DFT results

According to HSE06 hybrid DFT, tetragonal Ti4CN3 (I4/mmm) has a mean atomic volume of 9.5 Å^3/atom.

At the DFT (PBEsol) level, tetragonal RuBaSb (P4/nmm) shows a B0 of 39 GPa.

According to MACE-MPA-0 (machine-learned potential), corundum-type iridium(III) oxide has an enthalpy of formation of -0.38 eV/atom.

At the DFT-LDA level, orthorhombic BiY4AsO4 (Cmmm) shows a DOS near EF (about ±0.4 eV) of 0.140 states/eV per atom and a maximum zone-centre vibrational frequency of the computational cell of 639.4 cm-1.

At the DFT (PBEsol) level, hexagonal Al3PdMg3Ge2 (P-62m) shows an electrical resistivity at 300 K of 13.1 μΩ-cm.

According to DFT (PBEsol), chalcopyrite CuInS2 (I-42d) (+1.5% biaxial strain in the (001) plane) has a minimum optical phonon frequency ω_min at the Γ point (imaginary modes negative) of 72.48 cm-1, an average κL at 300 K of 11.23 W/(m·K), a κ_lat ⊥ c at 300 K of 11.43 W/(m·K), a κL,c(300 K) of 10.83 W/(m·K) and an orientation-averaged phonon thermal conductivity at 300 K for isotopically pure material of 11.29 W/(m·K). Experiment gives unstrained CuInS2 (chalcopyrite, I-42d) a thermal conductivity of 0.037 W/(cm K).

According to r2SCAN meta-GGA, monoclinic SnBe2GeP2As2 (C2) has a mean atomic volume of 19.8 Å^3/atom.

According to optB86b-vdW, monoclinic TeSe2 (C2) (+1.6% uniaxial strain along [010]) (remark: doubtful: it relaxed to a cell whose proportions differ from the given one's by over 8%; without LO-TO splitting) has a top zone-centre optical mode of 172 cm-1.

At the r2SCAN+SOC level, tetragonal Lu2CaSbN (P4/mmm) shows a mean atomic volume of 20.8 Å^3/atom.

At the r2SCAN meta-GGA level, orthorhombic GaY2Ge (Amm2) shows an electrical resistivity at 300 K of 37.8 μΩ-cm.

At the r2SCAN meta-GGA level, tetragonal Cd2RbCsP2 (P4mm) (-0.8% biaxial strain in the (001) plane) shows a strain-induced change in total energy of 0.699 meV atom⁻¹ and a mean in-plane stress (negative in compression) of -0.498 GPa.

At the r2SCAN+rVV10 level, tetragonal Cu8Co (I4/mmm) shows a net spin moment of 0.20 μB/atom.

According to DFT-LDA, Ca4MgTe5 (Immm) (+2% biaxial strain in the (001) plane) has a calculated smallest valence-to-conduction band gap at the same k-point of 1.592 eV.

At the MACE-MPA-0 (machine-learned potential) level, tetragonal ordered Cd0.75Zn0.25Te (I-42m) (remark: without LO-TO splitting) shows a top zone-centre optical mode of 156 cm-1.

According to r2SCAN meta-GGA, tetragonal W5MoNb2Ta4 (I4mm) has a mean atomic volume of 16.8 Å^3/atom.

At the DFT (PBEsol) level, orthorhombic zirconia (Pbca) (on the lattice of SnO2) shows a minimum optical phonon frequency ω_min at the Γ point (imaginary modes negative) of 88.49 cm-1, a mean high-frequency relative permittivity of 4.847 and a n_avg (long-wavelength limit, mean over directions) of 2.202. Experimentally, unstrained ZrO2 (cubic, Fm-3m) has a refractive index of 2.2199 (at 404.656 nm, 298 K, yttria-stabilised cubic zirconia). Experimentally, unstrained ZrO2 (phase not stated) has an electronic permittivity of 4.8 (refractive index squared).

According to r2SCAN meta-GGA, Nb6WPt (I4/mmm) (remark: without LO-TO splitting) has a top zone-centre optical mode of 243 cm-1.

At the DFT (PBEsol) level, rhombohedral Ti2Ge5C7 (R3m) shows a minimum optical phonon frequency ω_min at the Γ point (imaginary modes negative) of 52.11 cm-1, a mean high-frequency relative permittivity of 11.10 and a n_avg (long-wavelength limit, mean over directions) of 3.331.

At the DFT (PBEsol) level, monoclinic SnThLi2Se4 (P2/m) (remark: doubtful) shows a mean high-frequency relative permittivity of 9.235 and a n_avg (long-wavelength limit, mean over directions) of 3.039.

At the r2SCAN meta-GGA level, SnSi4Ge2C (Cm) shows a lattice parameter a of 12.45 angstrom, a lattice parameter b of 3.738 angstrom, a c of 6.697 angstrom, a D_calc of 4.199 g/cm3, a mean nearest-neighbor separation of 2.189 angstrom and a conventional unit-cell parameter β of 99.81 degrees.

At the r2SCAN meta-GGA level, Z phase (CrNbN) (+1% uniaxial strain along [001]) shows a mean atomic volume of 11.2 Å^3/atom. As measured, unstrained CrNbN (P4/nmm) has a volume of 11.36 Å³/atom (diffraction).

At the HSE06 hybrid DFT level, C54 TiSi2 (Fddd) (+1% biaxial strain in the (010) plane) shows a calculated energy band gap of 0.00 eV. Experimentally, unstrained TiSi2 (face-centred orthorhombic, Fddd) has a band gap of 0 eV (a metal, no gap).

According to DFT-LDA, NiSi2P3 (Imm2) (+2% uniaxial strain along [100]) has a calculated energy band gap of 0.00 eV.

At the DFT-LDA level, orthorhombic GaBN2 (Pmc21) shows an energy of mixing ΔE_mix (reference states: GaN and BN, both in space group P63mc) of 235.5 meV atom⁻¹.

At the TM level, PtB (P4/nmm) shows a DOS near EF (about ±0.2 eV) of 0.347 states/eV per atom.

At the r2SCAN meta-GGA level, rhombohedral GaHf2C (R3m) shows an enthalpy of formation of -0.84 eV/atom.

According to PBEsol on HSE06 bands + SOC, cubic Al2RuTi (F-43m) (-1.2% biaxial strain in the (001) plane) has an isotropic average of the electron mobility at T = 300 K of 177.7 cm2/V·s, a mean electron mobility in the plane of strain at 300 K of 164.7 cm2/V·s, an electron mobility perpendicular to the strained plane at 300 K of 203.9 cm2/V·s, a hole mobility at 300 K averaged over x, y and z of 166.2 cm2/V·s, a ⟨μh⟩ in the strained plane (300 K) of 185.7 cm2/V·s and a mobility of holes along the normal to the strained plane at T = 300 K of 127.1 cm2/V·s.

At the r2SCAN meta-GGA level, Ca2Zn2SiGe (P-6m2) shows a B0 of 58 GPa.

According to optB88-vdW, PbSWO6 (P3) has a mean atomic volume of 14.5 Å^3/atom.

According to EAM (force field), Ag2Au (I4/mmm) has a minimum optical phonon frequency ω_min at the Γ point (imaginary modes negative) of 83.97 cm-1.

According to rSCAN, hexagonal AlCu3 (P63/mmc) has a DOS near EF (about ±0.2 eV) of 0.303 states/eV per atom.

At the r2SCAN meta-GGA level, MgCd3Te4 (Amm2) shows a static dielectric constant κ of 9.7.